Simulation summary

| formula | symmetry | system | functional | remark | result | experiment |
|---|---|---|---|---|---|---|
| trigonal Ga₂AlN₃ | P3m1 | +1% equibiaxial strain in (0001) | DFT-r2SCAN | - | computed minimum direct band gap 2.834 eV | Ga2AlN3 (alloy, P63mc): band gap = 4.09 eV (film, photoluminescence peak) |
| FeRh2Al3 | P4/mmm | - | DFT-r2SCAN | - | volume 13 Å3/atom | - |
| C6H4BCl3N2Se | C2/m | at 3 GPa | r²SCAN+D3(BJ) | - | maximum first-shell bond length around carbon 1.438 angstrom; (V − V0)/V0 -13.85 % | - |
| tetragonal TiNiCo₂ | P4/mmm | pressurized to 7.5 GPa | PBEsol+SOC | - | computed VBM–CBM gap 0.0 eV | - |
| monoclinic C₄H₉As₇ | P2₁/m | - | MS0 | - | N(E) within ~0.4 eV of EF 0.091 states/eV per atom | - |
| MnTiF6 | R-3 | - | MACE-MPA-0 (machine-learned potential) | - | isotropic shear modulus μ (Hill approximation) 17.74 GPa; aggregate Young's modulus Y (VRH) 44.89 GPa; elastic stiffness constant C11 55.03 GPa; elastic stiffness constant C12 9.37 GPa; elastic stiffness constant C13 25.75 GPa; elastic stiffness constant C33 60.77 GPa | - |
| monoclinic Ag₂CdGeSe₃Te | Cm | +1% axial strain in the [100] direction | DFT-PBEsol | - | volume 27 Å3/atom | - |
| tetragonal CuAl₃As₂Te₂ | P4̄m2 | - | DFT-HSE06 | doubtful | hole eff. mass (directional harmonic avg.) 0.329 m0 | - |
| UCo2 | Fd-3m | - | DFT-PBEsol | - | volume 13 Å3/atom | volume = 14.16 Å³/atom (diffraction) |
| rock-salt BaS | Fm3̄m | - | DFT-PBEsol | - | static dielectric constant κ 15 | static permittivity = 11.3 |
| monoclinic Hf₂ZrTiN₄ | C2/m | +1.5% equibiaxial strain in (100) | PET-MAD-S 1.6 (machine-learned potential) | - | strain energy Es 5.689 meV/atom; direction-averaged in-plane stress σip (positive for tension) 5.361 GPa | - |
| phenanthrene (C₁₄H₁₀) | - | pressurized to 6 GPa | rVV10 | doubtful: the cell isn't fully relaxed | softest optical mode frequency at q = 0 (negative if unstable) 50.98 1/cm | - |
| MgZn2O3 | I-4m2 | - | GW (G₀W₀@PBEsol) | - | computed minimum direct band gap 2.990 eV | MgZn2O3 (alloy, P63mc): band gap = 3.99 eV (film, optical transmission) |
| monoclinic Ti₃Rh₆MnFe₂ | C2/m | - | PET-OMat-S (machine-learned potential) | not the ground state | softest optical mode frequency at q = 0 (negative if unstable) 21.12 1/cm | - |
| hexagonal VAu₃ | P6₃/mmc | - | PBEsol+DMFT | not the ground state | computed VBM–CBM gap 0.0 eV | - |
| monoclinic C₂CuN₂Se₂ | C2/m | pressurized to 1 GPa | rVV10 | doubtful | net magnetic moment μ 0.0 μ_B/atom | - |
| trigonal Ga₈TeSe₄S₃ | P3m1 | pressurized to 2 GPa | HSE06+D3 | - | computed minimum direct band gap 1.160 eV | - |
| Pt3In | I4/mmm | - | PET-OMat-S (machine-learned potential) | - | K0 186 GPa | - |
| TaW2SnS8 | P3m1 | - | rev-vdW-DF2 | - | N(E) within ~0.4 eV of EF 0.232 states/eV per atom | - |
| hexagonal BaMoSe₃ | P6₃/mmc | - | DFT-PBEsol | - | net magnetic moment μ 0.3 μ_B/atom | - |
| orthorhombic CeRu₂CP | Cmcm | (001) biaxial strain, ε∥ = +2.25%, ε⊥ = 0 | DFT-r2SCAN | - | N(E) within ~0.2 eV of EF 1.146 states/eV per atom; strain energy Es 19.92 meV/atom; direction-averaged in-plane stress σip (positive for tension) 9.157 GPa | - |
| cubic TiCo | Pm3̄m | -2.4% axial strain in the [111] direction | DFT-HSE06 | doubtful | net magnetic moment μ 0.5 μ_B/atom | - |
| tetragonal Co₄NiAl₃ | P4mm | - | DFT-r2SCAN | - | net magnetic moment μ 0.7 μ_B/atom | - |
| Mg2RuFeO6 | R3 | R3 order with 54% unlike pairs | DFT-PBEsol | doubtful | volume 10 Å3/atom | - |
| monoclinic SiCl₄ | C2/c | - | r²SCAN+D3(BJ) | doubtful: two programs disagree under rev-vdW-DF2 | volume 28 Å3/atom | - |
| Sc3Hf2ZrRu3Ir3 | Imm2 | -2.25% biaxial strain in the (010) plane | MACE-MPA-0 (machine-learned potential) | - | volume 17 Å3/atom | - |
| orthorhombic Sb | Imma | - | MACE-MPA-0+D3(BJ) (machine-learned potential) | - | volume 30 Å3/atom | Sb (R-3m): volume = 29.99 Å³/atom (78 K, diffraction) |
| hexagonal LuGaO₃ | P6₃/mmc | - | DFT-PBEsol | - | computed minimum direct band gap 2.699 eV | - |
| monoclinic C₆H₁₈Si₂Po | C2/c | - | r²SCAN+rVV10 | - | electron effective mass 0.47 m0 | - |
| SnGe5 | Cm | at 1.5 GPa | DFT-r2SCAN | - | a-axis length 15.21 angstrom; b-axis lattice constant 4.071 angstrom; lattice parameter c 9.747 angstrom; mass density 5.512 g cm⁻³; average nearest-neighbour interatomic distance 2.470 angstrom; shortest Ge–X distance (X in the first shell) 2.418 angstrom | - |
| monoclinic RbZn₂I₅ | C2 | - | HISS+SOC | - | computed minimum direct band gap 4.150 eV; hole eff. mass (directional harmonic avg.) 0.869 m0 | - |
| SrSnO3 | Imma | +1.2% uniaxial strain along [010] | GLLB-SC | - | electron effective mass 0.34 m0 | - |